HfMo2 (Fd-3m), +1% uniaxial strain along [110] by GGA-PBEsol => cell volume per atom 17.6 Å³/atom; vs experiment: unstrained HfMo2 (Fd-3m): volume = 17.90 Å³/atom (diffraction)
Al3Ta3N8 (Pm) by GGA-PBEsol (remark: doubtful) => hole effective mass (harmonic mean over directions) 1.351 mₑ
GeC3O8 (C2) by GGA-PBEsol => hole effective mass (harmonic mean over directions) 2.059 mₑ
Mg2SnGeO6 (R3) by WC (remark: doubtful: it includes the strain energy of another functional's geometry) => enthalpy of formation -2.17 eV per atom
MgIr2Al (Fm-3m) by GGA-PBEsol => cell volume per atom 13.8 Å³/atom
MgZnO2 (P4/mmm), -2.25% biaxial strain in the (100) plane, other dimensions held by revPBE+D3(BJ) => energy relative to the unstrained structure 12.79 meV/atom, average in-plane normal stress (+ tensile, − compressive) -10.06 GPa
ZnSnO2 (P4mm) by r2SCAN+rVV10 => calculated electronic band gap 1.66 eV
InGa3As4 (P-4m2) by GGA-PBEsol => unit cell dimension a 4.077 Å, c 11.56 Å, theoretical density 5.392 g/cm^3, average nearest-neighbor distance 2.481 Å
Ge4SSe2Te (Pm), +3.6% uniaxial strain along [100], other dimensions held by rSCAN (remark: doubtful: the k-points may have missed a band edge, or a crossing of bands) => calculated minimum direct band gap 0.985 eV
K2TaVS6 (P4/mmm) by GGA-PBE (remark: doubtful) => DOS within ~0.2 eV of EF 0.549 states/eV per atom
nitratine (NaNO3) (R-3c), +1.5% biaxial strain in the (11-20) plane by GGA-PBE => perpendicular strain ε⊥ along the (11-20) normal -0.931 %
CeHf (R-3m) by TPSS => DOS within ~0.2 eV of EF 2.379 states/eV per atom, Fermi-surface average of vF 2.646 10⁵ m/s
antifluorite Na2Se (Fm-3m), +2% uniaxial strain along [001] by DFT-LDA => energy relative to the unstrained structure 1.272 meV/atom, uniaxial tensile stress (negative in compression) 0.835 GPa
CrGeTe3, freestanding sheet, +2.4% biaxial strain in its plane by GGA-PBE => net magnetic moment μ 0.60 μB/atom
HfWTi2O8 (Imm2), -1.6% uniaxial strain along [010] by GGA-PBEsol (remark: doubtful: the average over energy may be far from the value at the Fermi level itself, and can even change the other way) => DOS within ~0.4 eV of EF 0.472 states/eV per atom, spin polarization P close to the Fermi level 30.32 %
TaNbSe5 (I4mm) by SevenNet-l3i5 (machine-learned potential) => softest optical mode frequency at q = 0 (negative if unstable) -57.29 cm^-1
NiPtGeSi (Pmn21), on the lattice of IrPtGeSi by r²SCAN => DOS within ~0.2 eV of EF 0.330 states/eV per atom
CdCuAl4O8 (F-43m), -1% biaxial strain in the (001) plane by GGA-PBE => net magnetic moment μ 0.07 μB/atom
B1 HfN by GGA-PBE => elastic constant C44 125.9 GPa, Poisson's ratio (Hill) 0.250, longitudinal wave velocity of the polycrystalline aggregate 5.941 km/s, vt (polycrystal) 3.432 km/s, Debye temperature from elastic constants 501.4 K; vs experiment: C44 = 150 GPa (295 K, neutron scattering), Poisson's ratio = 0.25 (cubic), Debye temperature = 421 K (B1, calorimetric, computed per mole of metal atoms only, low-temperature specific heat)
Sn2OH2 (C2/m), +1.5% biaxial strain in the (010) plane by rev-vdW-DF2 => cell volume per atom 17.4 Å³/atom
Ta2VCrNi2 (Amm2) by GGA-PBE => cell volume per atom 13.7 Å³/atom
SnGeSe2, sheet, +0.8% uniaxial strain in its plane, at right angles to a shortest lattice vector by GGA-PBEsol (remark: doubtful) => CBM depth below vacuum 3.40 eV
PbHgSSe (R3m) by rev-vdW-DF2 => unit cell dimension a 4.265 Å, c 24.51 Å, theoretical density 6.693 g/cm^3, average nearest-neighbor distance 2.703 Å, shortest Hg nearest-neighbour distance 2.557 Å, maximum first-shell bond length around mercury 2.820 Å
WTiO4 (Cmmm), +3% biaxial strain in the (010) plane by GGA-PBE => DOS within ~0.2 eV of EF 0.710 states/eV per atom